Simulation summary

Formula & Symmetry & measured & Method & Result \\
\hline
Y2GeAs & Cmcm & - & r²SCAN & mass density 5.65 g/cm^3; ΔE vs. competing phases 18 meV per atom; cohesion energy 5.13 eV per atom; total density of states (TDOS) at E$_F$ 0.32 per eV per atom \\
Mg$_2$SeS & P-4m2 & - & r²SCAN & incompressibility 54 GPa \\
wurtzite AlN & P6$_3$mc & density 3.23 g/cm³ (typical polycrystalline ceramic), cohesive energy 5.76 eV per atom (heats of formation) & r²SCAN & mass density 3.27 g/cm^3; ΔE vs. competing phases -1623 meV per atom; cohesion energy 5.82 eV per atom \\
V3W2 & P42/mnm & - & r²SCAN & incompressibility 247 GPa \\
intermetallic Zr$_2$Ga & I4/mcm & formation enthalpy -160.2 kJ/mol (powder, high-temperature direct synthesis calorimetry) & r²SCAN & ΔH$_f$ -0.53 eV per atom \\
potassium magnesium sulfide (K$_2$Mg$_3$S$_4$) & P2/c & - & r2SCAN+rVV10 & mass density 2.08 g/cm^3; ΔE vs. competing phases 20 meV per atom; cohesion energy 3.76 eV per atom \\
HfRh6Si3P & P-6m2 & - & r²SCAN & magnetic moment per atom 0.00 μB/atom \\
gamma2-Mn$_5$Al$_8$ & R3m & - & r²SCAN & incompressibility 87 GPa \\